ZrTaCN (P3m1), -1.5% biaxial strain in the (0001) plane, other dimensions held by r²SCAN+rVV10 → calculated band gap 0.00 eV
BaBiO<sub>2</sub>Cl (Cmcm), cell parameters taken from PbBiO<sub>2</sub>Cl by PBE0@PBE → calculated band gap 5.30 eV; vs measured: unstrained BaBiO2Cl (Cmcm): band gap = 3.71 eV (powder, UV-vis diffuse reflectance)
Ta3C2Si (P63/mmc) by DFT-PBEsol → calculated band gap 0.00 eV
InAl<sub>2</sub>N<sub>3</sub> (P3m1), (0001)-plane biaxial strain: -4.5%, cell clamped out of plane by GW (G₀W₀@PBE) → calculated band gap 2.17 eV
Be<sub>3</sub>Zn<sub>3</sub>S<sub>4</sub>Se<sub>2</sub> (Cm), +1% [001] uniaxial strain by HSE06@PBE → calculated band gap 3.91 eV
Li2PdAl (F-43m) by r²SCAN+rVV10 → calculated band gap 0.00 eV
Fe<sub>4</sub>Pt (R-3m), cell parameters taken from Fe<sub>4</sub>Co by DFT-PBEsol → calculated band gap 0.00 eV
InGa<sub>2</sub>B<sub>3</sub>N<sub>6</sub> (P3m1), under 1.5 GPa pressure by DFT-PBE → calculated band gap 0.61 eV
titanium monosilicide (Cmmm), -2.4% equibiaxial strain in (100) by DFT-r2SCAN → calculated band gap 0.00 eV; vs measured: unstrained TiSi (Pnma): band gap = 0 eV (metallic, no gap)
ordered W<sub>0.75</sub>Mo<sub>0.25</sub>Se<sub>1.5</sub>Te<sub>0.5</sub> (P3m1) by PBE+D3(BJ) → calculated band gap 0.60 eV
ordered Sc<sub>0.5</sub>In<sub>0.25</sub>Al<sub>0.25</sub>N (Cm), under 5 GPa pressure by PBEsol0 → calculated band gap 3.12 eV
chalcopyrite-type NaPN<sub>2</sub>, (001)-plane biaxial strain: -2.4%, cell clamped out of plane by PBE0@PBE → calculated band gap 6.91 eV
ScB<sub>3</sub>N<sub>4</sub> (Pmm2), under 1.5 GPa pressure by DFT (LDA) → calculated band gap 0.56 eV
Mg<sub>3</sub>SeTe<sub>2</sub> (P3m1) by HSE06@PBE → calculated band gap 2.67 eV
PtZnGe<sub>2</sub> (Pnnm) by DFT-PBEsol → calculated band gap 0.00 eV
ScInSb<sub>2</sub>S<sub>6</sub>, 2D slab by DFT-PBE → calculated band gap 0.95 eV